Simulation summary

- orthorhombic BiNbO4: r2SCAN, harmonic r2SCAN wavenumber of the lowest Γ-point optical phonon (negative when imaginary) 19 cm⁻¹, highest zone-centre mode frequency from r²SCAN, neglecting LO–TO splitting 882 cm⁻¹, minimum r2SCAN phonon frequency at cell-doubling zone-boundary points (negative if imaginary) 22 cm⁻¹, frequency of the most unstable phonon mode from r2SCAN (negative, or 0 if all modes are stable) 0 cm⁻¹, highest r2SCAN phonon frequency 883 cm⁻¹, ⟨ω_ph⟩ (r2SCAN) 331 cm⁻¹ [expt.: highest zone-centre phonon 894 cm⁻¹ (powder, Raman scattering at room temperature)]
- Pb18TiGeO22 in I4, (001) slab: r2SCAN+rVV10 surface formation energy 0.3 J/m^2
- Mn4Co8Ga3Si in Pm-3m: r2SCAN meta-GGA net magnetization 1.1 μB per atom
- Co2Ni in I4/mmm: r2SCAN meta-GGA max. atomic moment 1.98 Bohr magnetons, spontaneous magnetization 1.61 T, absolute value of the spin polarization at E_F 64 %, energy gain of the FM state over the most stable alternative spin configuration 64 meV per magnetic atom